{"compound": "AlY2Si2", "space_group": "Immm", "system": "(001) in-plane biaxial strain of +1.5%", "method": "PET-OMat-S (machine-learned potential)", "volume [Å³ per atom]": 20.9, "measured": "unstrained AlY2Si2 (Immm): volume 20.17 Å³/atom (diffraction)"}
{"compound": "Al3Mn6ZrAs3", "space_group": "P-6m2", "system": "(0001) in-plane biaxial strain of +4.5%", "method": "DFT-PBEsol", "density of states within about 0.4 eV of the Fermi level [states/eV per atom]": 0.578, "spin polarisation near the Fermi level [%]": -6.44, "largest spin moment on one atom [μB]": 2.113, "energy relative to the unstrained cell [meV/atom]": 56.44, "mean in-plane stress, positive in tension [GPa]": 13.39}
{"compound": "NaLi7O4", "space_group": "Cm", "method": "DFT-PBEsol", "remark": "doubtful", "hole mass (harmonic mean over directions) [m_e]": 3.006}
{"compound": "W4S5Se3", "space_group": "Pm", "system": "ordered Pm structure with 45% unlike-atom pairs", "method": "SCAN", "remark": "doubtful: it includes the strain energy of another functional's geometry", "energy relative to the Pm order with 35% unlike pairs [meV/atom]": -5.768}
{"compound": "Mg6TeSO12", "space_group": "R-3", "method": "DFT-r2SCAN", "mean electron mass [electron masses]": 0.47}
{"compound": "collinsite (MgCa2H4P2O10)", "method": "DFT-PBEsol", "mean electron mass [electron masses]": 0.47}
{"compound": "Sn2NiCo", "space_group": "Pnnm", "method": "PET-OMat-S (machine-learned potential)", "bulk modulus [GPa]": 112}
{"compound": "CaH2", "space_group": "P42/nmc", "system": "at 16 GPa", "method": "PET-MAD-S 1.6+D3(BJ) (machine-learned potential)", "volume [Å³ per atom]": 10.1, "measured": "CaH2 (Pnma) at ambient pressure: volume 12.25 Å³/atom (150 K, diffraction)"}
{"compound": "AlGa2In3P6", "space_group": "Cm", "method": "DFT-r2SCAN", "mean distance from the P site to its 4 nearest neighbours [Å]": 2.463}
{"compound": "Ni4Ag5Sn3", "space_group": "P3m1", "system": "at 1.5 GPa", "method": "DFT-PBEsol", "change in volume [%]": -1.119}
{"compound": "Hf2Si6C5Ge3", "space_group": "P3m1", "method": "rev-vdW-DF2", "density of states within about 0.4 eV of the Fermi level [states/eV per atom]": 0.236}
{"compound": "ZrNiO3", "space_group": "R-3", "method": "SevenNet-0 (machine-learned potential)", "bulk modulus [GPa]": 136}
{"compound": "AlGaScInO6", "space_group": "R3", "method": "DFT-PBE", "volume [Å³ per atom]": 11.0}
{"compound": "Al8Mn4Hf", "space_group": "I4/mmm", "system": "[110]–[001] shear strain: +2.25%", "method": "DFT-PBE", "density of states within about 0.4 eV of the Fermi level [states/eV per atom]": 0.666, "energy relative to the unstrained cell [meV/atom]": 1.815, "shear stress [GPa]": 1.826}
{"compound": "AlGa2N2Sb", "space_group": "P3m1", "method": "MACE-MPA-0 (machine-learned potential)", "lowest optical phonon at the zone centre (negative if imaginary) [cm⁻¹]": 43.85}
{"compound": "Cd3S2Te", "space_group": "P3m1", "system": "(0001) in-plane biaxial strain of -1%", "method": "DFT-PBEsol", "calculated band gap [eV]": 0.00}
{"compound": "ScAuI4", "space_group": "C2/m", "method": "PBE+D3(BJ)", "hole mass (harmonic mean over directions) [m_e]": 0.590}
{"compound": "Ni4GeSi3", "space_group": "R3", "system": "+1% biaxial strain in the (0001) plane", "method": "SevenNet-l3i5 (machine-learned potential)", "energy relative to the unstrained cell [meV/atom]": 0.893, "mean in-plane stress, positive in tension [GPa]": 1.166}
{"compound": "Mo5W3N8", "space_group": "P-6m2", "method": "DFT-r2SCAN", "density of states within about 0.4 eV of the Fermi level [states/eV per atom]": 0.364}
{"compound": "BaMgGe", "space_group": "P4/nmm", "method": "DFT-PBE", "volume [Å³ per atom]": 29.1, "measured": "volume 28.42 Å³/atom (diffraction)"}
{"compound": "Pt3CoFe4", "space_group": "I4/mmm", "system": "+2.4% biaxial strain in (001), no Poisson relaxation", "method": "DFT (LDA)", "net moment [μB per atom]": 1.74}
{"compound": "Re3WO12", "space_group": "Pmm2", "method": "r²SCAN+rVV10", "energy of formation [eV per atom]": -1.78}
{"compound": "SnSi3O8", "space_group": "C2", "method": "DFT-PBEsol", "mean electron mass [electron masses]": 0.75}
{"compound": "Ga3B3N5As", "space_group": "P3m1", "system": "-2.4% biaxial strain in (0001), no Poisson relaxation", "method": "PBE+D3(BJ)", "remark": "doubtful", "density of states within about 0.4 eV of the Fermi level [states/eV per atom]": 0.116}
{"compound": "LuGaO3", "space_group": "Imm2", "method": "HSE06@PBE", "calculated band gap [eV]": 5.09}
{"compound": "BSb", "space_group": "Fmm2", "method": "rev-vdW-DF2", "remark": "doubtful", "lattice constant b [Å]": 7.611}
{"compound": "SiGe", "space_group": "P21/m", "system": "(001) in-plane biaxial strain of +1%", "method": "GFN1-xTB (tight binding)", "volume [Å³ per atom]": 23.4}
{"compound": "Al3Hf3C5", "space_group": "P63/mmc", "system": "at a pressure of 2 GPa", "method": "DFT-PBE", "change in volume [%]": -0.966}
{"compound": "Mo2SeTe3", "system": "sheet, +1% uniaxial strain in its plane, at right angles to a shortest lattice vector", "method": "DFT-PBEsol", "remark": "doubtful", "electron affinity [eV]": 3.69}
{"compound": "InAl3AsBi3", "space_group": "Cm", "system": "(001) in-plane biaxial strain of -2.4%", "method": "DFT-r2SCAN", "lattice constant a [Å]": 14.34, "lattice constant b [Å]": 4.333, "lattice constant c [Å]": 7.838, "density [g/cm³]": 6.195, "mean distance to the nearest neighbour [Å]": 2.618, "shortest distance from Al to its first shell of neighbours [Å]": 2.451}
{"compound": "GaAl2N3", "space_group": "Immm", "method": "GW (G0W0@PBE)", "calculated band gap [eV]": 4.07, "measured": "GaAl2N3 (alloy, P63mc): band gap 4.87 eV (film, optical transmittance and reflectance)"}
{"compound": "MoVBr6", "space_group": "P-31m", "method": "rVV10", "volume [Å³ per atom]": 28.0}